Formula & Space group & System & Method & Remark & Result & measured \\
\hline
InGa3AlAs2Sb3 & Cm & at 1.5 GPa & HSE06 hybrid DFT & - & calculated smallest direct gap 0.981 eV & - \\
ZrWV4 & F-43m & - & DFT (PBEsol) & - & average DOS within approximately ±0.2 eV of the Fermi level 1.458 states/eV per atom; GH 29.46 GPa; Young's modulus E in the Hill approximation 84.22 GPa; elastic stiffness constant C11 230.9 GPa; elastic stiffness constant C12 182.0 GPa; elastic stiffness constant C44 33.39 GPa & - \\
O6PtSr2Ti & I4/m & - & MACE-MPA-0 (machine-learned potential) & - & volume per atom 13 Å³ per atom & - \\
NiAuSn2 & P-3m1 & - & r2SCAN meta-GGA & - & ρph(300 K) in the ab plane 8.683 μΩ cm; phonon resistivity ρph parallel to c at T = 300 K 20.12 μΩ cm; λ 0.425; mean free path le of conduction electrons at 300 K 11.54 nm & - \\
monoclinic gallia & - & - & r2SCAN+D4 & - & volume per atom 10 Å³ per atom & volume = 10.44 Å³/atom (273 K, diffraction) \\
Au2LaZn2 & I4/mmm & +1.5% axial strain in the [001] direction & HISS+SOC & - & volume per atom 21 Å³ per atom & - \\
CdNiRhTl & F-43m & - & MACE-MPA-0 (machine-learned potential) & - & bulk elastic modulus 120 GPa & - \\
InS2Sc & R3m & - & HSE06 hybrid DFT & - & calculated bandgap energy 0.9 eV & - \\
LuScCCl2 & P2/m & - & MS-PBEl & doubtful: it includes the strain energy of another functional's geometry & heat of formation -1.6 eV per atom & - \\
NbO6ScSr2 & C2/m & sheared by +2.4% between the [001] and [010] axes & HSE06 hybrid DFT & - & calculated smallest direct gap 4.588 eV & - \\
ferroelectric LN & R3c & -2% biaxial strain parallel to (0001) & DFT (PBEsol) & - & ε(0) 35 & unstrained LiNbO3 (R3c): static permittivity = 28 (single crystal, along polar axis) \\
ScSeF & P63/mmc & on the lattice of YSeF & DD-r2SCANH & - & calculated bandgap energy 2.2 eV & - \\